Experimentally, YVO4 (I41/amd) has a highest zone-centre phonon of 891.1 cm⁻¹ (Raman). According to r2SCAN meta-GGA, YVO4 [I41/amd] (remark: without LO-TO splitting) has an ω_max(Γ) of 916 cm^-1. At the r2SCAN meta-GGA level, V2B3 [Cmcm] (uniaxial strain ε = +2% along [100]) shows a lowest zone-center optical phonon frequency (negative if imaginary) of 184.7 cm^-1. At the DFT (PBEsol) level, Cu2InGaTe4 [I-42m] (biaxially strained by +0.5% in the (001) plane) shows a strain energy per atom of 0.262 meV/atom and a mean in-plane normal stress in the tension-positive convention of 0.300 GPa. At the DFT (PBEsol) level, ScCuCoGa [F-43m] (on the lattice of ScIrCoGa) shows a calculated band gap E_g of 0.00 eV. At the rVV10 level, Tl3TeCl [C2/m] shows a lowest zone-center optical phonon frequency (negative if imaginary) of 14.60 cm^-1. Experiment gives CuAlO2 (R-3m) a static permittivity of 9.3 (single crystal, in the basal plane, infrared reflectance and fringe fit). At the DFT (PBEsol) level, delafossite CuAlO2 [R-3m] shows a static relative permittivity of 9.5. At the HSE06 hybrid DFT level, ZrNiCuSi2 [I-4m2] (uniaxial strain ε = -1.2% along [100]) shows an electronic density of states near the Fermi level (within about 0.2 eV) of 0.195 states/eV per atom, a strain energy per atom of 1.293 meV/atom and a uniaxial stress (tension positive) of -2.413 GPa. Experiment gives unstrained ZrSe2 (P-3m1) a band gap of 1.18 eV. According to HSE06+D3, ZrSe2 [R-3m] (biaxially strained by +1.5% in the (0001) plane) has a calculated band gap E_g of 1.14 eV.